A substitutional Pb impurity at the Al site (Pb_Al) in In3AlPAs3 in Pm (on 1 of 4 sublattice sites) was studied in r2SCAN meta-GGA, where its lattice constant a equals 7.341 Å, its lattice constant b equals 4.254 Å, its lattice constant c equals 7.346 Å, its mean distance from the doped site to its 4 nearest neighbours equals 2.789 Å and its change in volume per atom equals 2.822 %.

Within MACE-MPA-0 (machine-learned potential), a neutral Cu antisite on the Pd site (Cu_Pd) (site 1 of 7) in Pd14CuBi in Amm2 (supercell size: 32 atoms, reference: pure elements) is found to have a formation energy of -0.14 eV.

Within r2SCAN meta-GGA, the (110) surface of Co4ZnAl5 in P4/mmm (4.0 Å film) is found to have a mean distance to the nearest neighbour of 2.449 Å, a distance between the film's outermost nuclei of 2.158 Å and a shortest distance between two atoms of 2.410 Å.

Within r2SCAN meta-GGA, HfTe3Se in Ama2 is found to have a calculated band gap of 0.00 eV.

The (11-20) surface of Sc2AsSe in R-3m (9.5 Å film) was studied in r2SCAN meta-GGA, where its surface energy equals 1.21 J/m².

A neutral Mg antisite on the Ca site (Mg_Ca) (site 2 of 2) in Ca3MgO4 in P4/mmm (32 atoms per supercell) was studied in revTPSS, where its calculated widest gap near the Fermi level equals 3.794 eV and its calculated gap between filled and empty levels equals 3.794 eV.

S substituting for O in Lu2O3 in R-3c (1 in 18) was studied in HSE06 hybrid DFT, where its substitution energy equals 3.29 eV.

Within optPBE-vdW, a neutral Ti interstitial (Ti_i) in Ti4C2AsP in P-6m2 (supercell size: 32 atoms, reference: pure elements) (remark: doubtful: it includes the strain energy of another functional's geometry) is found to have a formation energy of 4.00 eV.

The (100) facet of LaAg5Zn7 in C2 (4.6 Å thick layer) was studied in DFT (PBEsol), where its mean distance to the nearest neighbour equals 2.622 Å, its distance between the film's outermost nuclei equals 4.317 Å and its shortest distance between two atoms equals 2.557 Å.

YbMn2Ge2 in I4/mmm was studied in HSE06 hybrid DFT (remark: doubtful: it includes the strain energy of another functional's geometry), where its formation energy equals -0.13 eV per atom.

The (110) facet of HfTiSe4 in Imma (12.9 Å thick layer) was studied in r2SCAN meta-GGA, where its calculated band gap equals 0.23 eV.

Within OFR2, Ge substituting for Si (4-fold site) in IrNiSi4 in R-3m (1 in 16) is found to have a density of states within about 0.4 eV of the Fermi level of 0.250 states/eV per atom.

The (001) facet of HfWS4 in P2_1 (11.7 Å thick layer) was studied in r2SCAN meta-GGA (remark: doubtful: it includes the strain energy of another functional's geometry), where its surface energy equals 0.75 J/m².

Mg4SnTeSe4 in Cm was studied in PET-OMat-S (machine-learned potential), where its shear modulus (Hill average) equals 7.74 GPa, its Young's modulus (Hill average) equals 21.41 GPa, its highest zone-centre vibration of the computed cell equals 290.8 cm⁻¹, its Poisson's ratio (Hill average) equals 0.383, its longitudinal speed of sound in a polycrystal equals 3.360 km/s and its transverse speed of sound in a polycrystal equals 1.462 km/s.

MnFe2Co3Ni4 in Pmm2 was studied in DFT-LDA (remark: doubtful), where its net magnetic moment equals 0.89 μB per atom.

Si substituting for Sn in Ca3Pd4Sn2 in C2/m (1 in 8) was studied in DFT (PBEsol) (remark: doubtful), where its density of states within about 0.4 eV of the Fermi level equals 0.449 states/eV per atom.

FePd3Cu in C2/m was studied in PET-OMat-S (machine-learned potential), where its volume equals 13.6 Å³ per atom.

Within r2SCAN meta-GGA, a (100) film of HfRhPtIn (about 8 Å thick, with Pb for the outermost In) is found to have a work function of 4.30 eV.

Within DFT (PBEsol), a substitutional Si impurity at the Sn site (Si_Sn) in PbSnO3 in R-3c (on 1 of 6 sublattice sites) is found to have a calculated widest gap near the Fermi level of 1.556 eV and a calculated gap between filled and empty levels of 1.556 eV. In experiments on undoped PbSnO3 (Fd-3m), the band gap is 2.8 eV (powder, UV-vis diffuse reflectance).

A neutral Sr vacancy (V_Sr) (site 2 of 5) in Sr11Ca in P4/mmm (24 atoms per supercell) was studied in r2SCAN meta-GGA, where its mean outward shift of the defect site's first shell of neighbours equals -0.013 Å and its largest shift of a host atom equals 0.036 Å.

The (001) facet of YCo4Sn6 in I-42m (9.3 Å thick layer) was studied in HSE06 hybrid DFT, where its calculated band gap equals 0.00 eV.

Within HSEsol, a slab model of the (001) surface of CrAl12 (~8 Å thick) (remark: doubtful) is found to have a work function of 4.08 eV.

The (110) surface of NbMnFeAl in F-43m (6.2 Å film) was studied in DFT (PBEsol), where its surface energy equals 2.59 J/m².

A 2D sheet of Sb2SSeTe in Cm (2-layer stack) was studied in rVV10 (remark: doubtful), where its ionization potential equals 5.66 eV.

A neutral Pt vacancy (V_Pt) in Ca2PtAu in Fm-3m (supercell size: 32 atoms, reference: pure elements) was studied in HSE06 hybrid DFT (remark: doubtful: it includes the strain energy of another functional's geometry), where its formation energy equals 1.59 eV.

Within HSE06 hybrid DFT, Hf substituting for Nb in Cr2TaNbC4 in R-3m (1 in 4) is found to have a density of states within about 0.4 eV of the Fermi level of 0.182 states/eV per atom, a spin polarisation near the Fermi level of 35.29 % and a largest spin moment on one atom of 2.528 μB.

Within DFT (PBEsol), a substitutional Pd impurity at the Ag site (Pd_Ag) (site 2 of 2) in PtAgO2 in P2/m (on 1 of 6 sublattice sites) (remark: doubtful: it relaxed to a cell whose proportions differ from the given one's by over 8%) is found to have a net spin moment of the cell of 0.996 μB and a largest spin moment on one atom of 0.419 μB.

Te substituting for I in Na4BrI3 in Pm-3m (1 in 12) was studied in HSE06 hybrid DFT, where its calculated widest gap near the Fermi level equals 2.773 eV, its calculated gap between filled and empty levels equals 1.251 eV, its net spin moment of the cell equals 1 μB and its largest spin moment on one atom equals 0.546 μB.

A substitutional Ag impurity at the Cu site (Ag_Cu) in SrCu2O2 in I4_1/amd (on 1 of 12 sublattice sites) was studied in HSE06 hybrid DFT, where its calculated widest gap near the Fermi level equals 3.153 eV and its calculated gap between filled and empty levels equals 3.153 eV. In experiments on undoped SrCu2O2 (I41/amd), the band gap is 3.3 eV (298 K).

Ba3SiS5 in P-43m was studied in r2SCAN+D3(BJ) (remark: doubtful), where its hole mass (harmonic mean over directions) equals 1.018 m_e.

Within DFT (PBEsol), In2BiTe in Cmcm (remark: without LO-TO splitting) is found to have a highest zone-center phonon frequency of 136 cm⁻¹.

Within HSE06 hybrid DFT, the (110) facet of WPt4 in I4/m (8.8 Å thick layer) (remark: doubtful: it includes the strain energy of another functional's geometry) is found to have a surface energy of 2.40 J/m².